Calculated properties

formula	symmetry	system	functional	remark	result	experiment
CdCl2-type CdBr2	R-3m	-	SevenNet-0+D3(BJ) (machine-learned potential)	-	elastic stiffness constant C$_{44}$ 4.79 GPa; Poisson's ratio (Voigt–Reuss–Hill average) 0.308	-
hexagonal chromium(III) nitride	P$\bar{6}$m2, No. 187	in the WN lattice	DFT-LDA	-	DOS within ~0.2 eV of E$_F$ 0.888 states/eV per atom; average band velocity magnitude at E$_F$ 2.791 10⁵ m/s; near-E$_F$ spin polarization -5.05 %; maximum site-projected spin moment 0.149 Bohr magnetons	unstrained CrN (orthorhombic, Pnma): ordered moment = 2.4 μB (for Cr)
rhombohedral TiVO$_3$	R3c, No. 161	-	SCAN	doubtful: it includes the strain energy of another functional's geometry	ΔE$_f$ -3.07 eV/atom	-
orthorhombic Fe$_6$CoNi	Amm2, No. 38	+1% equibiaxial strain in (001)	EAM (force field)	-	strain-induced change in total energy 2.271 meV/atom; average in-plane normal stress (+ tensile, − compressive) 3.073 GPa	-
cubic rubidium auride	Pm$\bar{3}$m, No. 221	-	PBEsol0	-	calculated lowest direct band-gap energy E$_{dir}$ 2.646 eV	-
tetragonal Ga$_2$Al$_3$As$_5$	I$\bar{4}$m2, No. 119	-0.8% equibiaxial strain in (001)	revPBE+D3(BJ)	-	volume 22.2 Å^3/atom	-
cubic Sr$_2$SnTiO$_6$	Fm$\bar{3}$m, No. 225	-	r2SCAN meta-GGA	-	ΔE$_f$ -2.99 eV/atom	-
trigonal Ru$_5$Co	P$\bar{3}$m1, No. 164	+1.5% equibiaxial strain in (0001)	GGA-PBE	-	DOS within ~0.4 eV of E$_F$ 0.999 states/eV per atom; near-E$_F$ spin polarization -6.61 %; maximum site-projected spin moment 1.242 Bohr magnetons; strain-induced change in total energy 10.69 meV/atom; average in-plane normal stress (+ tensile, − compressive) 8.412 GPa	-
orthorhombic CoNiGeSi	Pmm2, No. 25	-	GGA-PBEsol	-	lattice parameter along the a axis 2.930 angstrom; b-axis length 3.368 angstrom; cell length c 14.37 angstrom; mass per unit volume 7.666 g cm⁻³; average nearest-neighbor distance ⟨d$_{NN}$⟩ 2.343 angstrom; shortest center-to-vertex distance in the Ge coordination polyhedron 2.373 angstrom	-
La2CoTiO6	Fm-3m	-	vdW-DF-C09	-	DOS within ~0.2 eV of E$_F$ 0.219 states/eV per atom; near-E$_F$ spin polarization 99.01 %; maximum site-projected spin moment 0.878 Bohr magnetons	La2CoTiO6 (P21/c): ordered moment = 2.88 μB (for Co, 1.5 K, neutron powder diffraction)
TiNbMo2N4	Cm	at 4.5 GPa	GGA-PBEsol	-	volume 9.8 Å^3/atom	-
moly disulfide	-	free-standing 2D crystal	GFN1-xTB (tight binding)	-	in-plane ⟨Y$_{2D}$⟩ 78.84 N/m	-